Calculated properties

TmBi₂O₄Br (space group P4/mmm) | DFT (PBEsol) | mean atomic volume 17 Å³/atom; vs observed: volume 16.95 Å³/atom (diffraction)
intermetallic IrPdCuGa (space group F-43m), at a pressure of 2.5 GPa | DFT (PBEsol) | lowest zone-center optical phonon frequency (negative if imaginary) 152.1 cm-1
ordered In₀.₂Ga₀.₄Al₀.₄P (space group Imm2), at the lattice parameters of InGa₂Al₂As₅ | hybrid DFT (HSE06) | computed direct band gap 2.003 eV
Ag₂HgPbSe₂Te₂ (space group Fmm2) | DFT (LDA) | mean atomic volume 30 Å³/atom
CdHg2Zn2Se5 (space group R3m), +3.6% biaxial strain in the (0001) plane | DFT (PBEsol) | lowest zone-center optical phonon frequency (negative if imaginary) 19.36 cm-1
intermetallic PtPd₂ (space group Cmcm), uniaxially strained by -1.5% along [001] | AM05 | DOS within ~0.2 eV of EF 1.959 states/eV per atom
ScZr3 (space group P4/mmm) | hybrid DFT (HSE06) | mean atomic volume 24 Å³/atom
calcium magnesium oxide (Ca₃MgO₄) (space group Cmmm) | rigid-ion Morse (force field) | mean atomic volume 13 Å³/atom